DFT results

Within WC, Mn6O (space group #162) is found to have an atomic volume of 10 Å³/atom.
In2GaP3 (space group #119) ((110) plane strained biaxially by -3%) was studied in PBEsol, where its atomic volume equals 23 Å³/atom.
Within rev-vdW-DF2, FeNiSSe (space group #25) ((001) plane strained biaxially by +1%) is found to have an atomic volume of 17 Å³/atom.
An isolated sheet of Ga2STe2 was studied in PBE+D3(BJ), where its calculated bandgap equals 0.0 eV.
Ir3Si (space group #221) (at the lattice parameters of Ni3Si) was studied in SevenNet-l3i5 (machine-learned potential), where its single-crystal elastic constant C11 equals -3.37 GPa, its single-crystal elastic constant C12 equals -4.76 GPa and its single-crystal elastic constant C44 equals 311.2 GPa.
alpha-Sn (space group Fd-3m) was studied in GFN1-xTB (tight binding), where its Hill-averaged shear modulus GH equals 17.86 GPa, its Young's modulus E in the Hill approximation equals 48.66 GPa, its single-crystal elastic constant C11 equals 74.51 GPa, its single-crystal elastic constant C12 equals 50.90 GPa, its single-crystal elastic constant C44 equals 23.57 GPa and its VRH Poisson's ratio equals 0.362. In experiments on it, the C11 is 69 GPa (semiconducting form), the C12 is 33 GPa (inelastic neutron scattering data) and the C44 is 36.2 GPa (gray tin, 300 K). In experiments on Sn (I41/amd), the Poisson's ratio is 0.33 (293 K, annealed). In experiments on Sn (body-centred tetragonal, I41/amd), the Young's modulus is 55 GPa. In experiments on Sn (tetragonal, I41/amd), the shear modulus is 18.4 GPa.
LaCuOSe (space group P4/nmm) (+2% biaxial strain in the (001) plane) was studied in HSE03, where its calculated bandgap equals 2.4 eV. In the lab, unstrained LaCuOSe (tetragonal, P4/nmm) shows a band gap of 2.82 eV (direct).
Within r2SCAN, Ba2TiSi2O8 (space group #100) ((001) plane strained biaxially by +3%) (remark: doubtful) is found to have an electron effective mass m* of 3.04 m_e.
alpha-quartz SiO2 (space group P3221) was studied in non-SCC DFTB (tight binding), where its atomic volume equals 12 Å³/atom. In the lab, it shows a volume of 12.56 Å³/atom (diffraction).
ordered W0.75Mo0.25Se2 (space group #187) ((0001) plane strained biaxially by -1%) was studied in PBE+D3(BJ), where its electron effective mass m* equals 0.46 m_e.
Pb2ZrHfO6 (space group #8) was studied in PBE, where its frequency of the lowest Γ-point optical mode (negative values denote imaginary frequencies) equals 30.43 cm^-1, its ⟨ε∞⟩ equals 5.820 and its n∞ (orientational average) equals 2.413.
ordered MoSe0.5Te1.5 (space group #156) (+2% strain along [0001], no Poisson relaxation) was studied in GW (G0W0 from PBE), where its calculated minimum direct band gap equals 1.047 eV.
Within PBE, MgZrTa2O8 (space group #8) ((001) plane strained biaxially by +3%) is found to have a calculated bandgap of 3.0 eV.
MoSnS2Te2 (space group #187) was studied in rev-vdW-DF2, where its atomic volume equals 24 Å³/atom.
Within HSE06, Li3TaO4 (space group Pmn21) is found to have a calculated minimum direct band gap of 7.239 eV. Measurements on Li3TaO4 (alloy, Fm-3m) find a smallest direct gap of 4.95 eV (diffuse reflectance).
Rh3Ge (space group #221) was studied in PET-OMat-S (machine-learned potential) (remark: without LO-TO splitting), where its highest phonon wavenumber at q = 0 (without LO–TO splitting) equals 221 cm^-1.